Computed values

r2SCAN meta-GGA run on ScCoIn2 (Cmcm) finished: ΔEf = -0.26 eV/atom
r2SCAN+rVV10 run on trigonal SSeTa (P3m1, trigonal) finished: magnetic moment = 0.00 Bohr magnetons per atom
GGA-PBE run on tetragonal Mn3O4 (I41/a, tetragonal) finished: cell volume per atom = 11.1 Å³ per atom [observed: Mn3O4 (I41/amd): volume = 11.25 Å³/atom (295 K, diffraction)]
r2SCAN meta-GGA run on monoclinic Hf2OsP2Rh (P21/m, monoclinic), wavelength: 633, thickness: 10 finished: chroma = 1, solar absorptance of a flat surface = 50 %, VLT of a 10 nm film = 20 %, width of the hyperbolic energy window = 0.00 eV
GGA-PBE run on trigonal Al2GdSi2 (P-3m1, trigonal) finished: largest atomic magnetic moment = 6.94 Bohr magnetons, saturation magnetisation μ_0M_s = 0.80 T, absolute value of the spin polarization at EF = 18 %, energy gain of the FM state over the most stable alternative spin configuration = 3 meV per magnetic atom
r2SCAN+U run on rutile O2Ti finished: cell volume per atom = 10.4 Å³ per atom [observed: volume = 10.41 Å³/atom (diffraction)]
r2SCAN+rVV10 run on rhombohedral BiFeO3 (R3c) finished: magnetic moment = 0.00 Bohr magnetons per atom [observed: BiFeO3 (perovskite): saturation moment per atom = 0.01 μB (in a saturating field, 5 K, weak ferromagnetism of canted antiferromagnet, epitaxial film, SQUID magnetometry)]
r2SCAN meta-GGA run on cubic SnTi3 (Pm-3n, cubic), NM calculation finished: cell volume per atom = 17.9 Å³ per atom